First-principles data

Mo substituting for Cr (6-fold site) in Cr3AgO8 (space group P-1) (1 in 9) was studied in mBEEF, where its total spin moment ms of the cell equals 9 Bohr magnetons and its largest local magnetic moment (spin contribution) equals 2.829 Bohr magnetons.

Within r²SCAN+D3(BJ), a neutral missing selenium atom in monoclinic Sb₂S₂Se (space group C2/m, no. 12) (30-atom cell) is found to have a calculated maximum gap around the Fermi energy of 0.593 eV and a calculated energy gap between occupied and unoccupied states of 0.593 eV. Experiment gives Sb2S2Se (alloy, Pnma) a band gap of 1.42 eV (film, optical transmission).

Within HSE06+D3(BJ), a vanadium-on-titanium substitution in monoclinic ordered Hf₀.₅Ti₀.₅Se₁.₅Te₀.₅ (space group P2₁/m, no. 11) (1 in 4) is found to have a total spin moment ms of the cell of 1.932 Bohr magnetons and a largest local magnetic moment (spin contribution) of 1.913 Bohr magnetons.

Neutral antisite titanium on the zirconium sublattice in cubic ordered Zr₀.₅Ti₀.₅Zn₂ (space group F-43m, no. 216) (24-atom cell) was studied in optB88-vdW, where its average DOS within approximately ±0.4 eV of the Fermi level equals 0.703 states/eV per atom, its DOS spin polarization near EF equals -16.28 %, its total spin moment ms of the cell equals 8.722 Bohr magnetons and its largest local magnetic moment (spin contribution) equals 1.040 Bohr magnetons.

rhombohedral CdMnBr₄ (space group R-3m, no. 166) was studied in DD-RSH-CAM, where its calculated maximum gap around the Fermi energy equals 5.199 eV, its calculated energy gap between occupied and unoccupied states equals 5.199 eV and its largest local magnetic moment (spin contribution) equals 4.681 Bohr magnetons.

A silver-on-palladium substitution (site 3 of 5) in tetragonal Pd₁₂Au₃Bi (space group P4/mmm, no. 123) (1 in 24) was studied in r2SCAN, where its ΔE_sub equals -0.14 eV.

Within r2SCAN, an aluminum-on-silicon substitution in tetragonal Ni₆SiS₂ (space group I4mm, no. 107) (1 in 4) is found to have an average DOS within approximately ±0.4 eV of the Fermi level of 0.600 states/eV per atom.

Within LDA, an orthorhombic Mn₃Pt₂Ni₅(110) slab (space group Pmmm, no. 47) (4.2 Å film) (remark: doubtful: it includes the strain energy of another functional's geometry) is found to have an E_surf of 2.55 J/m².

Within r2SCAN, neutral antisite hafnium on the titanium sublattice in monoclinic ordered Hf₀.₅Ti₀.₅MoN (space group Pm, no. 6) (24-atom cell, from the pure elements) is found to have a formation energy of 0.39 eV.

a tetragonal Hf₂AgCu(110) slab (space group P4mm, no. 99) (7.0 Å film) was studied in r2SCAN, where its average DOS within approximately ±0.2 eV of the Fermi level equals 0.726 states/eV per atom.

A neutral missing chromium atom (next to 4 Cr and 4 V) in cubic VCr₂Mn (space group F-43m, no. 216) (32-atom cell, from the pure elements) was studied in MS-B86bl (remark: doubtful: it includes the strain energy of another functional's geometry), where its formation energy equals 2.71 eV.

The (110) surface of Rb2LiAlH6 (space group Fm-3m) (11.3 Å film) was studied in LDA (remark: doubtful: it includes the strain energy of another functional's geometry), where its E_surf equals 0.53 J/m².

A vanadium-on-molybdenum substitution (site 2 of 2) in β-MgMoO₄ (1 in 4) was studied in DD-RSH-CAM, where its calculated energy gap between occupied and unoccupied states equals 4.914 eV, its total spin moment ms of the cell equals 1 Bohr magnetons and its largest local magnetic moment (spin contribution) equals 0.636 Bohr magnetons.

Within r2SCAN, orthorhombic LaPd₂GeSb (space group Cmme, no. 67) is found to have a cell length a of 6.362 Å, a lattice constant b of 6.370 Å and a length of lattice vector c of 10.41 Å.

trigonal BaCa₂MgSi₂O₈ (space group P-3, no. 147) was studied in CAM-B3LYP, where its calculated electronic band gap equals 10.22 eV.

Within mBEEF, a monoclinic Rb₂CaSn₂Se₄(010) slab (space group C2/m, no. 12) (8.3 Å film) (remark: doubtful: it includes the strain energy of another functional's geometry) is found to have an E_surf of 0.27 J/m².

Within HSE06, a sheet of LiZnCl₃ is found to have a calculated maximum gap around the Fermi energy of 6.266 eV and a calculated energy gap between occupied and unoccupied states of 6.266 eV.

orthorhombic Rb₂PdBrCl₂I (space group Amm2, no. 38) was studied in PET-MAD-S 1.6+D3(BJ) (machine-learned potential), where its formation energy from the elements equals -1.55 eV/atom.

Within r²SCAN+rVV10, monoclinic Hf₂TiSnTe₈ (space group P2/m, no. 10) is found to have an average DOS within approximately ±0.4 eV of the Fermi level of 0.336 states/eV per atom.

A sheet of NbMn₂S₆ was studied in r2SCAN, where its average DOS within approximately ±0.4 eV of the Fermi level equals 0.359 states/eV per atom, its DOS spin polarization near EF equals -36.46 % and its largest local magnetic moment (spin contribution) equals 2.893 Bohr magnetons.

Within HSE06, a neutral missing rubidium atom (next to 6 O and 3 Pt) in monoclinic Rb₂PdPtO₄ (space group Pm, no. 6) (32-atom cell) (remark: doubtful: the average over energy may be far from the value at the Fermi level itself, and can even change the other way) is found to have an average DOS within approximately ±0.4 eV of the Fermi level of 0.386 states/eV per atom.

Within HSE06, a germanium-on-gallium substitution (site 6 of 7) in monoclinic ordered In₀.₁₂₅Ga₀.₈₇₅P₀.₆₂₅As₀.₃₇₅ (space group Cm, no. 8) (7.14% Ge) is found to have a calculated energy gap between occupied and unoccupied states of 0.000 eV.

Within PBEsol, a chromium-on-molybdenum substitution in pyrochlore Y₂Mo₂O₇ (1 in 8) is found to have an average DOS within approximately ±0.4 eV of the Fermi level of 0.296 states/eV per atom, a DOS spin polarization near EF of 84.48 %, a total spin moment ms of the cell of 16 Bohr magnetons and a largest local magnetic moment (spin contribution) of 2.542 Bohr magnetons.

Within PBEsol, tetragonal FrCuF₃ (space group I4/mcm, no. 140) is found to have a shear modulus (VRH average) of 15.84 GPa, a modulus of elasticity (Hill average) of 40.89 GPa, an elastic constant C11 of 42.30 GPa, an elastic constant C12 of 12.82 GPa, an elastic constant C13 of 24.29 GPa and an elastic constant C33 of 131.6 GPa.